In experiments on ZnO (P63mc), the band gap is 3.2 eV (300 K). At the HISS+SOC level, rhombohedral zinc(II) oxide (R3m) shows a calculated smallest direct gap of 3.412 eV.
At the HSE12 level, triclinic GaScSe₃TeZn (P1) (cell parameters taken from ZnAlGaSe₃Te) shows a calculated smallest direct gap of 2.806 eV.
At the HSE06+D3(BJ) level, InSbS3 (Cmc21) (+1.2% uniaxial strain along [010]) shows a calculated smallest direct gap of 1.768 eV, an energy relative to the unstrained cell of 0.481 meV/atom and a uniaxial stress, positive in tension of 0.542 GPa.
According to HSE06, SnZn4Se5 (Imm2) has a calculated smallest direct gap of 1.799 eV.
Experimentally, SrCu2SiS4 (P31) has a smallest direct gap of 3.4 eV (powder, diffuse reflectance). At the rSCAN level, SrCu2SiS4 (I-42m) shows a calculated smallest direct gap of 1.721 eV.
At the r2SCAN+SOC level, rhombohedral BiO₆SbSr₂ (R3̄) shows a calculated smallest direct gap of 3.126 eV.
According to mBJ, tetragonal O₄Pb₃Sr (I4mm) has a calculated smallest direct gap of 3.247 eV.
Measurements on unstrained Ga2O3 (corundum, R-3c) find a smallest direct gap of 5.32 eV. At the HSE06 level, α-gallia (R3̄c) ((101̄0) in-plane biaxial strain of -3.6%) shows a calculated smallest direct gap of 5.083 eV.
According to r²SCAN, rhombohedral Ba₂O₈SrV₂ (R3̄m) has a calculated smallest direct gap of 4.347 eV.
According to r2SCANh, tetragonal Al₂BP₃ (I4̄m2) (sheared by +6.75% between the [001] and [110] axes) has a calculated smallest direct gap of 1.774 eV.
According to PBEsol, monoclinic HfO₆PtSr₂ (C2/m) ((001) in-plane biaxial strain of +3%) has a calculated smallest direct gap of 1.724 eV.
According to DD-r2SCANH, orthorhombic SSe₂Y₂ (Immm) (+3% biaxial strain in (100), no Poisson relaxation) has a calculated smallest direct gap of 2.847 eV.
According to DD-r2SCANH, orthorhombic Ba₂O₃Sr (Immm) ([010] axis strained uniaxially by -3%) has a calculated smallest direct gap of 4.311 eV.
At the HSE06 level, ScAg3As2O8 (C2/m) (+3% uniaxial strain along [010], other dimensions held) shows a calculated smallest direct gap of 2.892 eV.
At the HSEsol level, orthorhombic AlB₄N₅ (Imm2) ((001) in-plane biaxial strain of +2%) shows a calculated smallest direct gap of 4.499 eV.
At the PBEsol level, MgZn2P2 (P-3m1) shows a calculated smallest direct gap of 1.266 eV.
At the M06-HF level, ScAl3N4 (Amm2) shows a calculated smallest direct gap of 9.756 eV.
At the N12 level, rhombohedral BaMg₂O₈P₂ (R3̄) shows a calculated smallest direct gap of 5.878 eV.
At the r²SCAN level, cubic Al₃InSb₄ (P4̄3m) shows a calculated smallest direct gap of 1.210 eV.
At the SCAN0 level, tetragonal As₂CuIn₃Se₂ (P4̄m2) shows a calculated smallest direct gap of 1.101 eV.
According to r2SCANh, rhombohedral HgSeTe₃Zn₃ (R3m) (P = 2 GPa) has a calculated smallest direct gap of 0.841 eV.
At the RS-DDH level, orthorhombic GaN₃Sc₂ (Pmmm) shows a calculated smallest direct gap of 1.456 eV.
At the r²SCAN level, In3Ga4P7 (R3m) shows a calculated smallest direct gap of 1.203 eV.
At the HSE06+D3 level, solid hydrogen peroxide (HO) (P41212) shows a calculated smallest direct gap of 7.301 eV.